{"compound": "CaHf2Ir2", "space_group": "I4/mmm", "method": "rSCAN", "atomic volume [Å³/atom]": 22}
{"compound": "ZnNb₃", "space_group": "Pm-3m", "method": "DFT-PBEsol", "atomic volume [Å³/atom]": 17}
{"compound": "C15 Co₂Ti", "system": "biaxial ε_∥ = +1%, (110) plane", "method": "MS-PBEl", "atomic volume [Å³/atom]": 12, "measured": "unstrained Co2Ti (Fd-3m): volume = 12.55 Å³/atom (diffraction)"}
{"compound": "Mg₄BaGeSi₂", "space_group": "P4/mmm", "method": "HISS+SOC", "atomic volume [Å³/atom]": 23}
{"compound": "Cs₂GeCl₅Br", "space_group": "I4mm", "method": "DFT-PBEsol", "atomic volume [Å³/atom]": 30}
{"compound": "ScMg₂Ge", "space_group": "P4/mmm", "method": "MS0", "atomic volume [Å³/atom]": 20}
{"compound": "CuCdOS", "space_group": "P4/nmm", "system": "biaxial ε_∥ = -1.5%, (100) plane", "method": "hybrid DFT (HSE06)", "atomic volume [Å³/atom]": 17}
{"compound": "fluorite-type LaH2", "space_group": "Fm-3m", "system": "+3% biaxial strain in the (110) plane", "method": "r2SCAN+D4", "atomic volume [Å³/atom]": 16, "measured": "unstrained LaH2 (Fm-3m): volume = 15.00 Å³/atom (diffraction)"}
{"compound": "Mg₂Cd₂SSe₃", "space_group": "P3m1", "method": "hybrid DFT (HSE06)", "atomic volume [Å³/atom]": 27}
{"compound": "ZnMg₅Se", "space_group": "P4/mmm", "method": "DFT-PBEsol", "atomic volume [Å³/atom]": 22}
{"compound": "Hf₃S₂Se₃Te", "space_group": "P3m1", "system": "biaxial ε_∥ = -0.8%, (0001) plane", "method": "DFT (LDA)", "atomic volume [Å³/atom]": 23}
{"compound": "BiMgSrH", "space_group": "P4/nmm", "method": "DFT (LDA)", "atomic volume [Å³/atom]": 23}
{"compound": "AlNaH₄", "space_group": "Cmcm", "method": "DFT (r2SCAN)", "atomic volume [Å³/atom]": 13, "measured": "AlNaH4 (I41/a): volume = 11.92 Å³/atom (diffraction)"}
{"compound": "A15 AlMo₃", "method": "r2SCAN+rVV10", "atomic volume [Å³/atom]": 15}
{"compound": "Cu₂SiS₃", "space_group": "Imm2", "system": "biaxial ε_∥ = -0.75%, (010) plane", "method": "hybrid DFT (HSE06)", "atomic volume [Å³/atom]": 18}
{"compound": "GaTi₂N", "space_group": "R3m", "method": "DFT-PBEsol", "atomic volume [Å³/atom]": 13}
{"compound": "Ge₅SSe₃Te", "space_group": "R3m", "system": "biaxial ε_∥ = +0.5%, (0001) plane", "method": "DFT (LDA)", "remark": "doubtful: it relaxed to a cell whose proportions differ from the given one's by over 8%", "atomic volume [Å³/atom]": 22}
{"compound": "MgHgSeTe", "space_group": "R3m", "method": "PBEsol+D3(BJ)", "atomic volume [Å³/atom]": 29}
{"compound": "ZnHg₂Mg₂Te₅", "space_group": "R3m", "method": "DFT-PBEsol", "atomic volume [Å³/atom]": 33}
{"compound": "AlGaAsSb", "space_group": "Pmm2", "system": "biaxial ε_∥ = -2.4%, (001) plane", "method": "DFT (LDA)", "atomic volume [Å³/atom]": 24}
{"compound": "In₄SSe", "space_group": "C2/m", "system": "biaxial ε_∥ = +2%, (001) plane", "method": "PET-OMAD-S (machine-learned potential)", "atomic volume [Å³/atom]": 26}
{"compound": "AuZr₂C", "space_group": "R-3m", "method": "DFT-PBEsol", "atomic volume [Å³/atom]": 17}
{"compound": "rocksalt LaO", "space_group": "Fm-3m", "system": "biaxial ε_∥ = +1.5%, (001) plane", "method": "DFT-PBEsol", "atomic volume [Å³/atom]": 17}
{"compound": "SnCdSiO₅", "space_group": "C2/c", "system": "under uniaxial strain of -0.8% in the [001] direction", "method": "DFT (r2SCAN)", "atomic volume [Å³/atom]": 12}
{"compound": "GaYN₂", "space_group": "P-4m2", "system": "under uniaxial strain of +1% in the [100] direction", "method": "PET-OMAD-S (machine-learned potential)", "atomic volume [Å³/atom]": 14}
{"compound": "V5Pd", "space_group": "Cmmm", "method": "SevenNet-l3i5 (machine-learned potential)", "atomic volume [Å³/atom]": 14}
{"compound": "SiP", "space_group": "P-3m1", "system": "biaxial ε_∥ = -2%, (0001) plane", "method": "DFT (LDA)", "atomic volume [Å³/atom]": 19, "measured": "unstrained SiP (Cmc21): volume = 20.64 Å³/atom (293 K, diffraction)"}
{"compound": "Li3Ag2AuF6", "space_group": "C2/m", "method": "hybrid DFT (HSE06)", "atomic volume [Å³/atom]": 12}
{"compound": "Al₂TaNb", "space_group": "Cmmm", "method": "DFT-PBEsol", "atomic volume [Å³/atom]": 16}
{"compound": "BiCsS₂", "space_group": "R-3m", "method": "DFT (r2SCAN)", "atomic volume [Å³/atom]": 31}
{"compound": "PtRu₄Hf", "space_group": "F-43m", "method": "hybrid DFT (HSE06)", "atomic volume [Å³/atom]": 15}
{"compound": "AlB₃N₄", "space_group": "P-43m", "system": "under uniaxial strain of -3% in the [111] direction", "method": "GFN1-xTB (tight binding)", "atomic volume [Å³/atom]": 7}